Calculated properties

compound  symmetry  case  theory  remark  result  lab value
PZT 50/50  R3m, no. 160  -  BLYP  -  average volume per atom 14.5 Å³/atom  -
GeSiO4  C2221, no. 20  -  DFT-PBE  -  electron effective mass m* 0.63 m_0  -
Na2HgI4  I-4, no. 82  (001) biaxial strain, ε = -2%  DFT-PBE  -  directionally averaged hole effective mass (harmonic mean) 1.006 m_0  -
hexagonal WSi2  P6222  -  DFT-HSE06  -  theoretical electronic band gap 0.42 eV  WSi2 (hexagonal, P6222): band gap = 0.4 eV (film, resistivity vs temperature)
alpha-cesium tin iodide  -  -  vdW-DF-cx  -  average volume per atom 48.1 Å³/atom  CsSnI3 (Pnma): volume = 43.59 Å³/atom (300 K, diffraction)
niobium dioxide  Pbcn, no. 60  -  DFT-PBE  -  electronic DOS in a window of about ±0.4 eV centered on the Fermi energy 0.573 states/eV per atom  -
willemite-II silicon nitride  I-43d, no. 220  -  LAK  doubtful: it includes the strain energy of another functional's geometry  E_f -1.16 eV atom⁻¹  Si3N4 (phase not stated): formation enthalpy = -1.166 eV/atom (298.15 K)
BaMnCu2  P4/mmm, no. 123  -  SevenNet-l3i5 (machine-learned potential)  -  average volume per atom 19.8 Å³/atom  -
Sn4GeS5Se5  P3m1, no. 156  -  PET-OMat-S+D3(BJ) (machine-learned potential)  -  average volume per atom 23.5 Å³/atom  -
InAlSb2  P3m1  -1% biaxial strain in the (0001) plane  DFT-PBEsol  -  theoretical electronic band gap 0.42 eV  -
Mg3ZnS3Se  Pmm2  -3% biaxial strain in the (001) plane  DFT-PBEsol  -  longest S–neighbour distance in the first coordination sphere 2.439 Å; (001) out-of-plane strain 4.022 %  -
indium fluoride  R-3c, no. 167  -  optB88-vdW  -  average volume per atom 13.9 Å³/atom  volume = 15.19 Å³/atom (diffraction)
BiSbS3  -  atomically thin sheet, uniaxial strain ε_yy = -0.75%, y in-plane and ⊥ shortest lattice vector  DFT-PBE  -  theoretical minimum direct band gap 1.263 eV  -
Ti2CrMoAl12  P4/mmm, no. 123  ε_[100] = +0.75%, uniaxial  MACE-MPA-0 (machine-learned potential)  -  E(ε) − E(0) 0.255 meV per atom; uniaxial stress (tension positive) 0.723 GPa  -
Mg5Cu2O7  C2/m, no. 12  -  DFT-PBEsol  -  average Cu-site bond length (6 nearest neighbors) 2.116 Å  -
CsTaS3  P63mc, no. 186  (0001) biaxial strain, ε = +2%  DFT-r2SCAN  -  E(ε) − E(0) 2.334 meV per atom; average in-plane normal stress (+ tensile, − compressive) 0.706 GPa  -